formula, space group, system, functional, remark, calculated VBM–CBM gap [eV], measured
TiP-type HfP, P63/mmc, -, SCAN, -, 0.00, -
Au2AgSn2, P-3m1, -, DFT-r2SCAN, -, 0.00, -
CdTa2O6, C2/m, -, DD-r2SCANH, -, 6.42, -
ordered AlP0.5As0.5, P-4m2, at 8 GPa, AM05, -, 0.98, -
Sr2ZnAs2, P3m1, -, TASK, -, 0.23, -
InGaZnO4, R3m, -1% uniaxial strain along [0001], v2-sregTM, -, 1.37, unstrained InGaZnO4 (R-3m): band gap = 3.5 eV (single crystal)
MgGeN2, R-3m, -, DFT (LDA), -, 2.22, "MgGeN2 (Pna21): band gap = 4.28 eV (film, optical transmittance)"
WNi2Au, P4/mmm, -, DFT-r2SCAN, -, 0.00, -
ordered In0.5Al0.5S, Cm, -, evGW0@r2SCAN, -, 1.83, -
Ga3N2As, P3m1, (10-10) plane strained biaxially by +2%, mBEEF, -, 0.00, -
ordered Al2Se0.5S2.5, P1, -, DFT-HSE06, -, 3.98, -
TaMo5, Cmmm, (001) plane strained biaxially by -1%, DFT (LDA), -, 0.00, -
Pb2CdSnTe4, P4mm, -, r2SCAN+SOC, -, 0.00, -
GdIr2Si2, I4/mmm, (001) plane strained biaxially by +1%, rev-vdW-DF2+U+SOC, -, 0.00, -
La3Fe2RuCo6, C2/m, -, DFT-PBEsol, doubtful: it relaxed to a cell whose proportions differ from the given one's by over 8%, 0.00, -
Li2HfZnIn2, I4mm, -, DFT-HSE06, -, 0.00, -
SrRu2GeP, I4mm, -, DFT-HSE06, -, 0.00, -
TaNiCo2Cu2, Imm2, -, DFT (LDA), -, 0.00, -
Pb4CdTe5, R-3m, -, DFT-HSE06, -, 0.82, -
Ti3MoRh2, P4/mmm, -, DFT-HSE06, -, 0.00, -
Mg3Cd5S5Te3, P3m1, -, DFT-HSE06, -, 0.96, -
monoclinic As2Se3, P21/c, -3% uniaxial strain along [001], rVV10, -, 0.99, unstrained As2Se3 (P21/c): band gap = 2.1 eV (crystalline)
LiTaIrGa, F-43m, -, vdW-DF-cx, -, 0.81, -
CsKHgO2, I4mm, -, TASK, -, 3.56, -